First-principles data

ordered Sn₀.₁₂₅Si₀.₃₇₅Ge₀.₅ in No. 38, (001) biaxial strain, ε = -3% by LDA -> atomic volume 21.3 Å³ per atom
Mg2SSe in P-4m2, -1.6% uniaxial strain along [001] by PBEsol -> atomic volume 24.2 Å³ per atom
Sc2GaAlO6 in P-6m2, at 16 GPa by PET-OMAD-S (machine-learned potential) -> atomic volume 9.9 Å³ per atom
CrAsO4 in I-4 by CHGNet 0.3.0 (machine-learned potential) -> atomic volume 16.1 Å³ per atom
ordered W₀.₅Mo₀.₅Se₂ in No. 59, uniaxial strain ε = +0.5% along [010] by GFN1-xTB (tight binding) -> atomic volume 19.4 Å³ per atom
Pb₂Si₃C₃Sn₂ in No. 156 by rev-vdW-DF2 -> atomic volume 18.8 Å³ per atom
Ag₃AsSe₃ in No. 161 by PBE -> atomic volume 25.0 Å³ per atom [lab value: volume 23.06 Å³/atom (diffraction)]
TiIrO₄ in No. 119, uniaxial strain ε = -1% along [110] by PBE -> atomic volume 12.2 Å³ per atom
Ti3Ni3Ge2Si in P-6 by r2SCAN -> atomic volume 13.5 Å³ per atom
ordered Ga₀.₅Al₀.₅N in No. 216 by PBEsol -> atomic volume 10.9 Å³ per atom
Co2SiO4 in Fd-3m, +2.4% biaxial strain in the (110) plane by PET-OMat-S (machine-learned potential) -> atomic volume 10.1 Å³ per atom [lab value: unstrained Co2SiO4 (Pnma): volume 10.62 Å³/atom (diffraction)]
Ru₂PtNi in No. 10 by optB88-vdW -> atomic volume 13.7 Å³ per atom
SnGe7 in Cm by GFN1-xTB (tight binding) -> atomic volume 25.2 Å³ per atom
ordered BaZr₀.₅Ti₀.₅O₃ in No. 123, at a pressure of 4 GPa by PW91 -> atomic volume 13.8 Å³ per atom
TaNbO₅ in No. 6, uniaxial strain ε = -0.75% along [001] by CHGNet 0.3.0+D3(BJ) (machine-learned potential) -> atomic volume 14.1 Å³ per atom
SnWO₅ in No. 31 by PBEsol -> atomic volume 14.1 Å³ per atom
Li2CoCl4 in Cmmm, -4.5% biaxial strain in the (001) plane by PBE -> atomic volume 18.1 Å³ per atom
IrAl₃ in No. 166, uniaxial strain ε = -2.4% along [11̄00] by PBEsol -> atomic volume 14.9 Å³ per atom
In₂GaN₃ in No. 156 by GFN1-xTB (tight binding) -> atomic volume 15.7 Å³ per atom
Si₃CO₈ in No. 12, at a pressure of 8 GPa by MACE-MPA-0+D3(BJ) (machine-learned potential) -> atomic volume 7.6 Å³ per atom
gallium mononitride in No. 194 by GFN1-xTB (tight binding) -> atomic volume 11.3 Å³ per atom [lab value: GaN (P63mc): volume 11.52 Å³/atom (diffraction)]
WReSTe₃ in No. 156 by optB88-vdW -> atomic volume 24.9 Å³ per atom
GeSiN₂O in No. 8 by SevenNet-0+D3(BJ) (machine-learned potential) -> atomic volume 12.8 Å³ per atom
InGaNSb in R3m by PBEsol -> atomic volume 21.4 Å³ per atom